Simulation summary

HSEsol predicts that PdNiCa2 (space group Fm-3m) (remark: doubtful: a missing or small moment may come from starting with too little spin, or none) has a lowest optical phonon at the zone centre (negative if imaginary) of 76.57 cm⁻¹.

r²SCAN gives MnRh (space group Pmma) (remark: doubtful: it relaxed to a cell whose proportions differ from the given one's by over 8%) a density of states within about 0.4 eV of the Fermi level of 0.867 states/eV per atom, a highest zone-centre vibration of the computed cell of 251.6 cm⁻¹ and a largest spin moment on one atom of 3.931 μB. In experiments on MnRh (tetragonal CuAu (L1_0) type, P4/mmm), the ordered moment is 2.3 μB (for Mn, 77 K, neutron diffraction).

r²SCAN predicts that chalcopyrite LiInTe2 (space group I-42d) (+0.8% biaxial strain in the (110) plane) has a strain normal to the (110) plane of -0.658 %.

GGA-PBEsol gives Ga2MgSeSTe2 (space group P1) a transverse speed of sound in a polycrystal of 1.965 km/s and an elastic Debye temperature of 216.3 K.

PET-MAD-S 1.6 (machine-learned potential) predicts that Mg2PtAg (space group P4/mmm) has a shear modulus (Hill average) of 28.54 GPa, a Young's modulus (Hill average) of 76.41 GPa, an elastic constant C11 of 98.64 GPa, an elastic constant C12 of 73.41 GPa, an elastic constant C13 of 74.05 GPa and an elastic constant C33 of 80.02 GPa.

r2SCAN+rVV10 predicts that Ti5Co (space group P4/mmm) (remark: doubtful: the cells may be in different spin or electronic states, so their differences needn't come from the stated change) has a density of states within about 0.2 eV of the Fermi level of 1.115 states/eV per atom.

rVV10 predicts that TiTeH2 (space group R-3m) has a volume of 13.3 Å³ per atom.

SevenNet-l3i5 (machine-learned potential) gives RuPd2PtGe2 (space group P-4m2) a highest zone-centre vibration of the computed cell of 277.9 cm⁻¹.

LDA predicts that C40 TaGe2 (under 15 GPa) has a volume of 14.4 Å³ per atom. In the lab, TaGe2 (P6222) at ambient pressure shows a volume of 15.79 Å³/atom (diffraction).

GGA-PBEsol gives ordered Ti0.5Zr0.5O2 (space group Pmc21) a volume of 18.5 Å³ per atom.

SevenNet-0 (machine-learned potential) gives Sc2PBi (space group P63/mmc) (under 1.5 GPa) a volume of 22.3 Å³ per atom.

r²SCAN gives sphalerite ZnTe a mean lattice thermal conductivity at 300 K of 21.55 W/(m K) and a mean lattice thermal conductivity at 300 K with a single isotope of each element of 22.61 W/(m K). Experiment gives it a thermal conductivity of 0.18 W/(cm K) (300 K, lattice part).